Calculated properties

With PBE+U, we obtain for Hf2ZrTiS8 (I-4) a volume of 20.6 Å³/atom.
Calculations on FeCo2Ni (P4/mmm) with SevenNet-0 (machine-learned potential) yield a volume of 10.2 Å³/atom.
With vdW-DF-C09, we obtain for Zn3Pb5O8 (Imm2) (remark: doubtful: it relaxed to a cell whose proportions differ from the given one's by over 8%) a volume of 17.7 Å³/atom.
With SevenNet-l3i5 (machine-learned potential), we obtain for Cr2HfZrN4 (Cmmm) (-1.5% biaxial strain in the (001) plane) a volume of 10.6 Å³/atom.
Calculations on CaYSbS (P4/mmm) with DFT-PBEsol yield a volume of 26.0 Å³/atom.
With rev-vdW-DF2, we obtain for NiCuO4 (Amm2) a volume of 9.2 Å³/atom.
Calculations on ordered In0.5Ga0.5N (P3m1) with DFT-PBEsol yield a volume of 13.4 Å³/atom.
Calculations on MgScGaO4 (R3m) with SevenNet-l3i5 (machine-learned potential) yield a volume of 11.6 Å³/atom.
With MACE-MPA-0+D3(BJ) (machine-learned potential), we obtain for WMo3S7Te (P3m1) (-2% biaxial strain in the (0001) plane) a volume of 17.8 Å³/atom.
Calculations on Sc5YN6 (C2/m) with PET-OMat-S (machine-learned potential) yield a volume of 12.1 Å³/atom.
Calculations on bcc W with DFT-PBEsol yield a volume of 15.7 Å³/atom. As measured, it has a volume of 15.85 Å³/atom (298 K, diffraction).
With PET-OMat-S (machine-learned potential), we obtain for AgCd (P4/mmm) (remark: doubtful: it relaxed to a cell whose proportions differ from the given one's by over 8%) a volume of 19.5 Å³/atom. Experiment gives AgCd (Pm-3m) a volume of 18.46 Å³/atom (diffraction).
With DFT (r2SCAN), we obtain for cubic perovskite CsCdF3 (Pm-3m) a volume of 18.0 Å³/atom.
Calculations on LuV (R-3m) with DFT-PBEsol (remark: not the ground state) yield a volume of 19.8 Å³/atom.
Calculations on Te (C2/m) with PBE+D3(BJ) yield a volume of 31.3 Å³/atom. When Te (P3121) is measured, the volume is 33.94 Å³/atom (diffraction).
Calculations on ordered Sn0.5Ge0.5O2 (Pmn21) (uniaxial strain ε = +0.5% along [100]) with rigid-ion Morse (force field) yield a volume of 10.7 Å³/atom.
With PET-MAD-S 1.6+D3(BJ) (machine-learned potential), we obtain for demicheleite-(Cl) (BiSCl) (Pnma) (at 6 GPa) a volume of 22.3 Å³/atom. When BiSCl (Pnma) at ambient pressure is measured, the volume is 25.33 Å³/atom (diffraction).
Calculations on ordered InP0.6As0.4 (I-4m2) with GFN1-xTB (tight binding) yield a volume of 27.1 Å³/atom.
Calculations on Mo6NiRh (Pm-3) with DFT-PBE yield a volume of 15.0 Å³/atom.
With DFT-PBEsol, we obtain for Hf4AlSiC2 (Pm) (at 20 GPa) a volume of 13.9 Å³/atom.
Calculations on Cd2PI (R3m) (-0.75% biaxial strain in the (0001) plane) with PBE+D3(BJ) yield a volume of 30.8 Å³/atom.
Calculations on Li2TlAl (Fm-3m) with r2SCAN+rVV10 yield a volume of 17.6 Å³/atom.
With DFT-PBE, we obtain for clinoenstatite-type MgGeO3 (under 4.5 GPa pressure) a volume of 11.0 Å³/atom. Measurements on MgGeO3 (C2/c) at ambient pressure find a volume of 10.88 Å³/atom (293 K, diffraction).
Calculations on ordered Sc0.75In0.25N (C2/m) (under 4.5 GPa pressure) with DFT-PBE yield a volume of 11.6 Å³/atom.
With SevenNet-l3i5 (machine-learned potential), we obtain for LaBiTi2O6 (P4/mmm) a volume of 12.4 Å³/atom.
With WC, we obtain for bcc Na a volume of 36.9 Å³/atom. As measured, it has a volume of 39.49 Å³/atom (293 K, diffraction).
Calculations on ordered Sn0.5Si0.5O2 (Pmmm) (under 10 GPa pressure) with DFT-PBE yield a volume of 10.0 Å³/atom.
Calculations on Pb2ZrTiO6 (P4mm) (-2% (001) biaxial strain) with PET-OMat-S (machine-learned potential) yield a volume of 14.5 Å³/atom.
Calculations on beta-NiZn (Pm-3m) with SevenNet-0 (machine-learned potential) yield a volume of 12.0 Å³/atom. In the lab, it shows a volume of 12.30 Å³/atom (diffraction).
Calculations on ordered Ge0.5Si0.5O2 (P63) with MACE-MPA-0 (machine-learned potential) yield a volume of 17.2 Å³/atom.
With EAM (force field), we obtain for η2-AlCu (C2/m) (-0.8% uniaxial strain along [100]) a volume of 13.4 Å³/atom. When unstrained AlCu (C2/m) is measured, the volume is 14.03 Å³/atom (diffraction).
With MACE-MPA-0 (machine-learned potential), we obtain for MnPt3O8 (C2/m) a volume of 11.1 Å³/atom.